Compound & Space group & Method & Remark & Calculated band-gap energy (incl. SOC) [eV] & lab value \\
\hline
AuGe$_{13}$PSi$_{17}$ & #6 & HSE & - & 0.00 & - \\
Ag$_{6}$BiBr$_{12}$ & #148 & r²SCAN+rVV10 & - & 0.00 & - \\
MgSe$_{5}$Sn$_{4}$ & #166 & HSE & - & 0.00 & - \\
AsPdTe$_{4}$ & #10 & r²SCAN+rVV10 & - & 0.00 & - \\
PPd$_{5}$Tl & #123 & HSE & - & 0.00 & - \\
AsAuMg & #186 & HSE & - & 0.00 & - \\
NiTa$_{2}$Te$_{5}$ & #63 & HSE & - & 0.00 & - \\
Cl$_{12}$K$_{4}$RhSb & #123 & HSE & - & 1.32 & - \\
Ni$_{3}$PdTe$_{8}$ & #12 & r²SCAN+rVV10 & - & 0.00 & - \\
AsNb$_{3}$Te$_{3}$ & #176 & HSE & - & 0.00 & - \\
Au$_{2}$GeLa$_{2}$Sn & #156 & r²SCAN & - & 0.00 & - \\
As$_{2}$HfNi & #129 & r²SCAN & - & 0.00 & - \\
Sc2IrPd & P4/mmm & r²SCAN & - & 0.00 & - \\
Tl4Dy3ScS8 & R-3m & HSE & 4f levels left out & 1.60 & - \\
BaPtAs2 & P2/m & HSE & - & 0.00 & - \\
pyrite-type osmium dioxide & - & r²SCAN & - & 0.00 & - \\
KHgAs & P63/mmc & HSE & - & 0.13 & band gap = 0.14 eV (single crystal, thermal activation fit of resistivity) \\
AcCH & #12 & HSE & - & 0.00 & - \\
AuIrTi$_{2}$ & #123 & r²SCAN & - & 0.00 & - \\
Ba$_{3}$Bi$_{2}$O$_{7}$ & #139 & HSE & - & 0.00 & - \\
Al$_{4}$AuGe$_{2}$La & #166 & r²SCAN & - & 0.00 & - \\
CaRhSb & Pnma & r²SCAN & - & 0.00 & - \\
IrN$_{2}$Rb$_{2}$ & #164 & r²SCAN+rVV10 & - & 0.00 & - \\
IrSnTe$_{4}$ & #12 & r²SCAN+rVV10 & - & 0.00 & - \\